Calculated properties

Ga3PAs2 (Cm), -1.2% uniaxial strain along [001] by PBE+D3(BJ) → volume per atom 22.2 Å³/atom
Ca2TiSiO6 (P4/mmm, #123), +1% uniaxial strain parallel to [110] by rigid-ion Morse (force field) → volume per atom 10.6 Å³/atom; vs experimental value: unstrained Ca2TiSiO6 (Fm-3m): volume 10.17 Å³/atom (diffraction)
Pb2TiBiO6 (Fm-3m), at 4 GPa by r2SCAN+rVV10 → density of states within about 0.2 eV of the Fermi energy 0.188 states/eV per atom
Hf3ZrN4 (C2/m, #12), -3% uniaxial strain parallel to [010] by DFT (r2SCAN) → volume per atom 11.5 Å³/atom